## orthorhombic ordered Sn0.5Ge0.5S in Pmn21, no. 31, at 4 GPa
DFT (LDA) results
volume per atom: 19.6 A^3/atom

## monoclinic ZrGe3Si2N8 in C2, no. 5, biaxially strained by -3% in the (001) plane
DFT-PBEsol results
average electron effective mass: 0.39 m_0

## hexagonal VNb3Se6 in P6322, no. 182, uniaxial ε_[1-100] = +2.25%, ε⊥ = 0
DFT-PBEsol results
density of states N(E) averaged over approximately EF ± 0.4 eV: 0.208 states/eV per atom
spin polarization near the Fermi level: 62.07 %
largest single-site spin moment (m_max): 1.770 μ_B
strain energy: 4.958 meV atom⁻¹
uniaxial tensile stress (negative in compression): 3.789 GPa

## trigonal Nb2Sr4O9 in P-3m1, no. 164
SCAN results
remark: doubtful
hole effective mass (harmonic mean over directions): 1.887 m_0

## trigonal SnGeSSe3 in P3m1, no. 156, -1% axial strain in the [1-100] direction
revPBE+D3(BJ) results
remark: doubtful: it relaxed to a cell whose proportions differ from the given one's by over 8%
strain energy: 0.559 meV atom⁻¹
uniaxial tensile stress (negative in compression): -0.847 GPa

## monoclinic PdSeS in P21/c, no. 14, biaxially strained by -1.6% in the (010) plane
DFT-PBEsol results
cell parameter a: 5.579 Å
cell parameter along the b axis: 7.946 Å
c-axis lattice parameter: 5.487 Å
density ρ: 5.938 g cm⁻³
mean nearest-neighbour distance: 2.267 Å
shortest Pd nearest-neighbour distance: 2.310 Å

## monoclinic Y2LiNaTe4 in Cm, no. 8
HSE06@PBE results
calculated lowest direct bandgap: 1.839 eV

## rhombohedral Ga2MgP2 in R-3m, no. 166
DFT-PBE results
remark: without LO-TO splitting
highest Γ-point phonon frequency: 309 1/cm

## rhombohedral La2GeBr2 in R-3m, no. 166
MACE-MPA-0+D3(BJ) (machine-learned potential) results
remark: without LO-TO splitting
highest Γ-point phonon frequency: 183 1/cm

## rock-salt InN, biaxially strained by +1.6% in the (001) plane
PW91 results
remark: doubtful
density of states N(E) averaged over approximately EF ± 0.2 eV: 0.022 states/eV per atom

## L12-ordered PtFe3
EAM (force field) results
volume per atom: 11.9 A^3/atom
experimental value: volume 14.49 Å³/atom (diffraction)

## monoclinic AgMo7 in C2/m, no. 12, biaxially strained by +2% in the (001) plane
DFT-PBEsol results
cell parameter a: 5.538 Å
cell parameter along the b axis: 9.027 Å
c-axis lattice parameter: 5.394 Å
density ρ: 10.24 g cm⁻³
mean nearest-neighbour distance: 2.681 Å
shortest Mo nearest-neighbour distance: 2.671 Å

## rhombohedral Ag3LiH4F8 in R-3m, no. 166, at 3 GPa
PET-MAD-S 1.6 (machine-learned potential) results
volume per atom: 11.7 A^3/atom

## trigonal GaAl4B7N12 in P3m1, no. 156
DFT-r2SCAN results
volume per atom: 7.8 A^3/atom

## hexagonal MoWP2Br2 in P-6m2, no. 187, using the WMoP2Cl2 cell parameters
DFT-PBEsol results
density of states N(E) averaged over approximately EF ± 0.2 eV: 0.763 states/eV per atom

## Cd2SSe in P-6m2
SevenNet-0 (machine-learned potential) results
minimum optical phonon frequency ω_min at the Γ point (imaginary modes negative): 49.37 1/cm

## rhombohedral Ni3Mg2P in R-3m, no. 166, +1% axial strain in the [0001] direction
DFT-PBE results
cell parameter a: 4.976 Å
c-axis lattice parameter: 10.96 Å
density ρ: 5.419 g cm⁻³
mean nearest-neighbour distance: 2.446 Å
shortest P nearest-neighbour distance: 2.324 Å
longest center-to-vertex distance in the P coordination polyhedron: 2.324 Å
experimental value: unstrained Ni3Mg2P (R-3m): a = 4.971, c = 10.961 Å (X-ray diffraction)

## orthorhombic Ag3InO2 in Pmma, no. 51
MACE-MPA-0 (machine-learned potential) results
maximum zone-centre phonon frequency ω_max of the modelled cell: 455.6 1/cm

## monoclinic Sn2Ni3Sb2 in C2/m, no. 12, uniaxial ε_[001] = +1%, ε⊥ = 0
DFT-PBE results
density of states N(E) averaged over approximately EF ± 0.2 eV: 0.443 states/eV per atom
strain energy: 0.856 meV atom⁻¹
uniaxial tensile stress (negative in compression): 1.434 GPa

## monoclinic Ge5Si7 in Cm, no. 8
GFN1-xTB (tight binding) results
volume per atom: 22.9 A^3/atom

## rhombohedral Al2ScLaO6 in R32, no. 155, at 7.5 GPa
DFT-PBEsol results
hole effective mass (harmonic mean over directions): 0.987 m_0

## B2 ZnTi, relaxed from Pmma
DFT-r2SCAN results
E − E(CsCl-type): -0.83 meV atom⁻¹
Hill-averaged Poisson ratio: 0.310

## rhombohedral Ti2O3 in R-3c, no. 167, using the In2O3 cell parameters
DFT-PBE results
mean nearest-neighbour distance: 2.037 Å
average nearest-neighbor distance at the 6-coordinate Ti site: 2.183 Å

## trigonal SnGe2S3 in P-3m1, no. 164
PET-MAD-S 1.6 (machine-learned potential) results
remark: without LO-TO splitting
highest Γ-point phonon frequency: 233 1/cm

## orthorhombic MoWTaP3 in Amm2, no. 38, +2.4% axial strain in the [100] direction
PET-MAD-S 1.6 (machine-learned potential) results
volume per atom: 15.0 A^3/atom

## monoclinic Mn2CoFeB4 in Pm, no. 6
SevenNet-l3i5 (machine-learned potential) results
formation energy from the elements: -0.45 eV atom⁻¹

## orthorhombic InB5P6 in Amm2, no. 38
PBE+D3(BJ) results
volume per atom: 16.8 A^3/atom

## SnBiSbTe4, sheet, +3% biaxial strain in its plane
DFT-PBEsol results
minimum optical phonon frequency ω_min at the Γ point (imaginary modes negative): 29.55 1/cm

## hcp Ag in P63/mmc, no. 194
PBE+D4 results
remark: without LO-TO splitting
highest Γ-point phonon frequency: 180 1/cm

## VMo3S6Se2 in Pm
GFN1-xTB (tight binding) results
remark: doubtful: it relaxed to a cell whose proportions differ from the given one's by over 8%
volume per atom: 17.4 A^3/atom

## SrSn2O3 in P21/m
DFT-PBEsol results
formation energy from the elements: -1.79 eV atom⁻¹

## cubic PdMoSi in F-43m, no. 216
PET-OMat-S (machine-learned potential) results
formation energy from the elements: 0.30 eV atom⁻¹